We ran OFR2 on Co2YP2 (I4/mmm) (-2.4% biaxial strain in (100), no Poisson relaxation) and found that its magnetic moment per atom is 0.3 μB/atom. When In4AgNi (P4/mmm) is calculated with BEEF-vdW, the lowest optical phonon frequency at Γ (imaginary shown as negative) is 60.03 cm⁻¹. We ran mBEEF on MoW2GeC4 (P3m1) (+1% biaxial strain in (11-20), no Poisson relaxation) and found that its DOS within ~0.2 eV of E_F is 0.505 states/eV per atom. We ran PBEsol on hexagonal GaN (+3% biaxial strain in (10-10), no Poisson relaxation) (remark: without LO-TO splitting) and found that its highest optical phonon frequency at Γ is 621 cm⁻¹. In experiments on unstrained GaN (P63mc), the highest zone-centre phonon is 692 cm⁻¹ (300 K, inelastic x-ray scattering). When Ca2NI (P6_3/mmc) is calculated with r2SCAN+D3(BJ)-ATM (remark: without LO-TO splitting), the highest optical phonon frequency at Γ is 476 cm⁻¹. We ran PBEsol on GaNbY (P4/nmm) (remark: without LO-TO splitting) and found that its highest optical phonon frequency at Γ is 237 cm⁻¹. When AlAuCaSr (Amm2) is calculated with PET-OMAD-S (machine-learned potential), the bulk modulus B is 32 GPa. We ran r2SCAN on Al5N2PSbAs (Cm) (remark: doubtful: it relaxed to a cell whose proportions differ from the given one's by over 8%) and found that its formation energy per atom is -0.6 eV per atom. When Pb2AcAgSe4 (I4/mmm) is calculated with PBEsol, the CBM effective mass is 0.12 m_0. When AgAu2Nb (P4/mmm) is calculated with PET-OMAD-S (machine-learned potential), the bulk modulus B is 149 GPa. We ran optB86b-vdW on Ni4TeS3 (Pm) and found that its DOS within ~0.2 eV of E_F is 0.730 states/eV per atom. When LiCsSe (P4/nmm) is calculated with rev-vdW-DF2, the bulk modulus B is 22 GPa. We ran r2SCAN on AlZnIr2 (I4/mmm) and found that its mean atomic volume is 13 A^3/atom. We ran r2SCAN on LaFe2Al (R-3m) and found that its magnetic moment per atom is 1.0 μB/atom. When MgPtIn (F-43m) is calculated with RPA@r2SCAN, the formation energy per atom is -0.6 eV per atom. When WTiTa (Imma) is calculated with vdW-DF3-opt2, the DOS within ~0.2 eV of E_F is 0.969 states/eV per atom. When Bi3In6Te2Se (C2/m) is calculated with PBEsol, the computed VBM–CBM gap is 0.0 eV. We ran HSE06 on InB3PSb3 (Pmm2) and found that its lowest optical phonon frequency at Γ (imaginary shown as negative) is 25.72 cm⁻¹. When TiIrBi (F-43m) (at 2 GPa) is calculated with PBEsol (remark: without LO-TO splitting), the highest optical phonon frequency at Γ is 207 cm⁻¹. When Al2ZrZn3Ir6 (Immm) is calculated with HSE06, the DOS within ~0.4 eV of E_F is 0.171 states/eV per atom and the maximum zone-centre phonon frequency ω_max of the modelled cell is 326.8 cm⁻¹. We ran MACE-MPA-0 (machine-learned potential) on hexagonal FeInO3 (external pressure of 3 GPa) (remark: not the ground state; without LO-TO splitting) and found that its highest optical phonon frequency at Γ is 542 cm⁻¹. When CaMgHf2O6 (Imm2) is calculated with MACE-MPA-0 (machine-learned potential), the lowest optical phonon frequency at Γ (imaginary shown as negative) is 66.52 cm⁻¹. We ran PBEsol on Hg4Mg2STe5 (P3m1) and found that its bulk modulus B is 41 GPa. When Zn4CdMg3Se8 (P3m1) (lattice parameters set to Mg3CdZn4S8 values) is calculated with PBEsol, the computed smallest valence-to-conduction band gap at the same k-point is 1.355 eV.